DFT results

When orthorhombic yttrium oxide (Pbcn, No. 60) is calculated with r²SCAN (remark: without LO-TO splitting), the highest zone-center phonon is 574 cm⁻¹. In the lab, Y2O3 (Ia-3) shows a highest zone-centre phonon of 592 cm⁻¹ (powder, Raman).
We ran MACE-MPA-0+D3(BJ) (machine-learned potential) on trigonal ordered Sn0.5Ge0.5 (P3m1, No. 156) (remark: without LO-TO splitting) and found that its highest zone-center phonon is 224 cm⁻¹.
When monoclinic Zr3S3SeTe2 (Cm, No. 8) ((001) in-plane biaxial strain of -3%) is calculated with rVV10 (remark: without LO-TO splitting), the highest zone-center phonon is 334 cm⁻¹.
We ran HSE06 on tetragonal Cu2HgPbS4 (I-42m, No. 121) (remark: without LO-TO splitting) and found that its highest zone-center phonon is 317 cm⁻¹.